NiAs-type titanium arsenide by PBE → DOS near E_F (about ±0.2 eV) 0.822 states/eV per atom, average Fermi velocity 2.715 10⁵ m/s
AlGa2B3N6 (space group P3m1, No. 156) by PET-OMat-S (machine-learned potential) → Hill shear modulus 131.7 GPa, Young's modulus (Voigt–Reuss–Hill average) 332.9 GPa, elastic stiffness c11 379.8 GPa, elastic stiffness c12 171.6 GPa, elastic stiffness c13 97.08 GPa, elastic stiffness c33 654.8 GPa
Cr3Ti2Si (space group P63/mmc, No. 194) by PBE → net magnetization 0.0 Bohr magnetons per atom
HfGeSiO6 (space group P2, No. 3) by PBE → effective mass of electrons 0.69 mₑ
MgSnO2 (space group P4mm) by PBE+D3(BJ) → cell parameter a 3.932 Å, cell parameter along the c axis 13.16 Å, calculated density 4.284 g cm⁻³, avg. NN distance r_NN 2.102 Å, shortest Sn nearest-neighbour distance 2.248 Å, maximum first-shell bond length around tin 2.282 Å
VTiHf2O8 (space group Cm, No. 8), uniaxial [001] strain of -2.25% by PBE+U → net magnetization 0.1 Bohr magnetons per atom
Zn4MgS5 (space group I-4m2, No. 119) by LDA (remark: doubtful) → minimum optical phonon frequency ω_min at the Γ point (imaginary modes negative) 62.71 cm^-1
wurtzite InP (space group P63mc) by GFN1-xTB (tight binding) → volume 27 Å³/atom; vs experiment: InP (F-43m): volume 25.03 Å³/atom (diffraction)
CdI2-type hafnium diselenide by HSE06 → theoretical E_g 0.9 eV; vs experiment: band gap 1.31 eV (20 K, transmittance and thermoreflectance)
Ga2Mn2Lu2O9 (space group Pbam, No. 55) by r²SCAN → net magnetization 0.0 Bohr magnetons per atom
FeCuPdNi (space group Pmm2) by MACE-MPA-0 (machine-learned potential) → volume 13 Å³/atom
NbTaO5 (space group C2/m, No. 12), uniaxial [010] strain of -1% by PBE → theoretical smallest valence-to-conduction band gap at the same k-point 2.110 eV
WZrGe2 (space group P-6m2, No. 187) by LDA → DOS near E_F (about ±0.2 eV) 0.858 states/eV per atom, average Fermi velocity 3.883 10⁵ m/s
silica (space group I41/amd, No. 141), uniaxial [100] strain of -0.8% by BKS (force field) → strain energy 0.874 meV per atom, uniaxial tensile stress (negative in compression) -4.265 GPa
Nb2TiHfN4 (space group Pmm2, No. 25), under biaxial strain of +0.75% in the (001) plane by PBEsol → theoretical E_g 0.0 eV
γ-In2Se3 (space group P61) by HSE06@PBE → theoretical E_g 1.8 eV; vs experiment: band gap 2.0 eV (γ, approximate)
BaEuTi2O6 (space group P4/mmm) by PBEsol → net magnetization 0.7 Bohr magnetons per atom
GaNaTe2 (space group I-42d, No. 122) by PBEsol → volume 33 Å³/atom
indium suboxide (space group Pn-3m, No. 224) by r²SCAN+rVV10 → volume 21 Å³/atom
Al2Ga2CdMgO8 (space group Imm2, No. 44), uniaxial [100] strain of +1% by r²SCAN → cell parameter a 5.916 Å, b 5.980 Å, cell parameter along the c axis 8.340 Å, calculated density 5.156 g cm⁻³, avg. NN distance r_NN 1.952 Å, shortest O nearest-neighbour distance 1.899 Å
BiScSe2Te, 2D slab by PBE → avg. NN distance r_NN 2.851 Å, out-of-plane distance between the outermost atoms 6.775 Å, cell parameter a 4.109 Å, mean distance d_avg of the 6 nearest atoms from the Bi site 3.062 Å
L10 ZnPt, under biaxial strain of -3.6% in the (001) plane by PBE → volume 14 Å³/atom; vs experiment: unstrained ZnPt (P4/mmm): volume 14.40 Å³/atom (diffraction)
TiGe2O6 (space group C222) by MACE-MPA-0 (machine-learned potential) → volume 18 Å³/atom
MgZnO2 (space group P-4m2), +2% biaxial strain in the (001) plane, other dimensions held by GW (G0W0 from PBE) → theoretical E_g 3.4 eV; vs experiment: Mg0.5Zn0.5O (alloy): band gap 4.5 eV (film, metastable solid solution)